Simulation summary

Within r²SCAN, La7Ni3 [P63mc] is found to have a formation energy of -0.21 eV per atom.
Within WC, tetragonal Pb4SnSe5 [I4/mmm, tetragonal] (remark: doubtful: it includes the strain energy of another functional's geometry) is found to have a formation energy of -0.58 eV per atom.
As measured, InAs (P63mc) has a highest zone-centre phonon of 217.2 cm⁻¹ (nanostructure, 78 K, Raman scattering). Within MACE-MPA-0 (machine-learned potential), wurtzite indium arsenide (remark: without LO-TO splitting) is found to have a highest zone-center phonon frequency of 206 cm⁻¹.
An ultrathin sheet of NbWS2Se2 was studied in GGA-PBEsol, where its lattice constant a equals 3.293 Å, its lattice constant b equals 5.715 Å, its mean distance to the nearest neighbour equals 2.451 Å, its height between the outermost atoms equals 3.247 Å, its shortest distance from W to its first shell of neighbours equals 2.396 Å and its longest distance from W to its first shell of neighbours equals 2.540 Å.
Within EAM (force field), trigonal PtCoPd [P3m1, trigonal] is found to have an elastic constant C44 of 61.69 GPa, a Poisson's ratio (Hill average) of 0.366, a longitudinal speed of sound in a polycrystal of 4.768 km/s, a transverse speed of sound in a polycrystal of 2.190 km/s and an elastic Debye temperature of 307.5 K.
Within r2SCAN+rVV10, cubic BaFe4Sb12 [Im-3, cubic] is found to have a largest spin moment on one atom of 0.845 μB.
Within MACE-MPA-0 (machine-learned potential), ZnCdGe2O6 [R3] is found to have a formation energy of -1.63 eV per atom.
Within RPBE, cubic Lu6AuCd [Pm-3, cubic] is found to have a density of states within about 0.2 eV of the Fermi level of 1.186 states/eV per atom.